Simulation summary

Fe4N (space group Pm-3m, No. 221), under uniaxial strain of +0.5% in the [001] direction / LDA (VWN) / net spin moment 1.5 μB/atom [experiment: unstrained Fe4N (Pm-3m): saturation moment per atom = 1.772 μB (powder, magnetization)]
fluorite-type PtSn2 (space group Fm-3m), -0.8% biaxial strain in the (001) plane / DFT (PBEsol) / lowest zone-center optical phonon frequency (negative if imaginary) 132.6 cm^-1
NbCrC2 (space group P4/mmm, No. 123) / revPBE / C12 160.4 GPa / C13 97.99 GPa / C33 535.4 GPa / C44 137.6 GPa / maximum spin magnetic moment on a single atom 1.970 μB
SnSSe, free-standing 2D crystal / PET-MAD-S 1.6 (machine-learned potential) / lowest zone-center optical phonon frequency (negative if imaginary) 133.7 cm^-1
Zn7S4Se3 (space group R3m, No. 160), biaxially strained by +1.2% in the (0001) plane / MACE-MPA-0 (machine-learned potential) / cell volume per atom 22 Å³ per atom
InSbTe3, free-standing 2D crystal, at the lattice parameters of BiSbTe3 / PBE+rVV10L / work function φ 5.1 eV
ZrTiSe4 (space group P-3m1), on the lattice of ZrTiS4 / PBE+D3(BJ) / mean nearest-neighbour (NN) spacing 2.576 Å / average of the 3 shortest interatomic distances from the Se site 2.576 Å
MoW2Si6 (space group C222, No. 21) / DFT (PBE) / B0 216 GPa
MoVSnSe6 (space group P3m1, No. 156) / rev-vdW-DF2 / unit-cell parameter a 3.561 Å / lattice constant c 18.14 Å / mass per unit volume 6.165 g/cm3 / mean nearest-neighbour (NN) spacing 2.596 Å
WMoS4, free-standing 2D crystal / r2SCAN meta-GGA / E_vac − E_CBM 4.2 eV
hcp Cu (space group P63/mmc, No. 194), +3% (11-20) biaxial strain, out-of-plane dimension fixed / MEAM (force field) (remark: without LO-TO splitting) / highest phonon wavenumber at q = 0 (without LO–TO splitting) 176 cm^-1
TaScCl8 (space group P2, No. 3) / LAK / average electron effective mass 2.97 m0
TiSiO4 (space group F-43m, No. 216) / r2SCAN meta-GGA / B0 122 GPa
Sn2Ni3Pd3 (space group Pmm2, No. 25) / DFT (PBE) / formation energy from the elements -0.2 eV atom⁻¹
AlYO3 (space group R32, No. 155) / DFT (PBE) / C33 225.1 GPa / C44 68.77 GPa / VRH Poisson's ratio 0.312 / polycrystalline P-wave velocity 7.587 km/s / vt (polycrystal) 3.964 km/s / elastic Debye temperature θD 582.5 K [experiment: AlYO3 (Pnma): longitudinal speed of sound = 8.13 km/s (at room temperature, from the elastic moduli and density); AlYO3 (perovskite structure, Pnma): transverse speed of sound = 4.57 km/s (polycrystal)]
Al4InBN6 (space group P3m1, No. 156) / HSE03 / calculated energy gap 2.2 eV
TiS (space group P-6m2, No. 187) / PET-OMAD-S (machine-learned potential) / lowest zone-center optical phonon frequency (negative if imaginary) 360.7 cm^-1
Fe6Sr4SeO16 (space group Fmm2, No. 42) / PBE+U / cell volume per atom 18 Å³ per atom
In2ClI (space group Amm2, No. 38), biaxially strained by +3.6% in the (001) plane / LDA (VWN) / calculated minimum direct energy gap 1.293 eV
CoMnB2 (space group Pmn21, No. 31), under uniaxial strain of -0.5% in the [100] direction / DFT (PBEsol) / unit-cell parameter a 2.995 Å / unit cell dimension b 5.233 Å / lattice constant c 3.979 Å / mass per unit volume 7.218 g/cm3 / mean nearest-neighbour (NN) spacing 1.956 Å / shortest center-to-vertex distance in the Co coordination polyhedron 2.079 Å
VAg4O4 (space group I-4, No. 82), biaxially strained by +1% in the (100) plane / DFT (PBE) (remark: doubtful) / N(E) within ~0.2 eV of EF 0.193 states/eV per atom
PtAg2H2 (space group Immm), +1.5% uniaxial strain along [010] / DFT (PBEsol) / N(E) within ~0.2 eV of EF 0.153 states/eV per atom / energy difference ΔE with respect to the unstrained lattice 0.212 meV atom⁻¹ / tension-positive uniaxial stress 0.398 GPa
CuCs2AsBr6 (space group Fm-3m, No. 225) / SevenNet-0 (machine-learned potential) / C11 -3.17 GPa / C12 36.23 GPa / C44 10.71 GPa
Ga2EuGe4 (space group Cmcm, No. 63) / PBE+U / net spin moment 1.0 μB/atom
Ba2FeTaO6 (space group P4/mmm), spins ferromagnetic / r2SCAN meta-GGA / N(E) within ~0.4 eV of EF 0.103 states/eV per atom / spin polarisation in the vicinity of the Fermi level -53.91 % / maximum spin magnetic moment on a single atom 3.943 μB
BiGaSe2Te (space group R3m) / r2SCAN+rVV10 (remark: doubtful: it includes the strain energy of another functional's geometry) / formation energy from the elements -0.4 eV atom⁻¹
CdSc2S4 (space group I-4) / PET-MAD-S 1.6 (machine-learned potential) / lowest zone-center optical phonon frequency (negative if imaginary) 76.34 cm^-1
GaCuSiO4 (space group Cc, No. 9), biaxially strained by -1% in the (001) plane / r2SCAN+D4 / average electron effective mass 1.04 m0
SrCu2O2 (space group I41/amd), +2% biaxial strain in the (110) plane, other dimensions held / r2SCAN meta-GGA / energy difference ΔE with respect to the unstrained lattice 7.317 meV atom⁻¹ / mean in-plane normal stress in the tension-positive convention 4.085 GPa
Al3CuPt (space group P3m1, No. 156), biaxially strained by +2% in the (0001) plane / AM05 / cell volume per atom 16 Å³ per atom
TiLaNO2 (space group Pmma, No. 51) / CHGNet 0.3.0 (machine-learned potential) / cell volume per atom 12 Å³ per atom
Al2Ti3Y3C2 (space group P4mm, No. 99), biaxially strained by +4.5% in the (100) plane / DFT (PBE) / cell volume per atom 20 Å³ per atom